Computed values

Within r2SCAN, tetragonal Cu2BeSiTe4 (I-4, No. 82) is found to have a r2SCAN electronic dielectric constant of 10.47.

spinel ZnGa2O4 (Fd-3m, No. 227) was studied in r2SCAN, where its r2SCAN electronic dielectric constant equals 3.84. In the lab, ZnGa2O4 (Fd-3m) shows an electronic permittivity of 3.78 (single crystal, infrared ellipsometry).

chalcopyrite AgInTe2 was studied in r2SCAN, where its r2SCAN electronic dielectric constant equals 9.79. Measurements on it find an electronic permittivity of 6.48 (300 K, E perpendicular to [111]).

Within r2SCAN, hexagonal K6CdTe4 (potassium cadmium telluride) (P6_3mc, No. 186) is found to have a r2SCAN electronic dielectric constant of 3.95.

Within r2SCAN, orthorhombic PbGa2O4 (lead gallium oxide) (Ama2, No. 40) is found to have a r2SCAN electronic dielectric constant of 3.86.

Within r2SCAN, tetragonal CaTe3O8 (P4_2/m, No. 84) is found to have a r2SCAN electronic dielectric constant of 4.77.

inverse perovskite K3AuO was studied in r2SCAN, where its r2SCAN electronic dielectric constant equals 4.32.

triclinic VSb3O7 (P-1, No. 2) was studied in r2SCAN, where its r2SCAN electronic dielectric constant equals 4.80.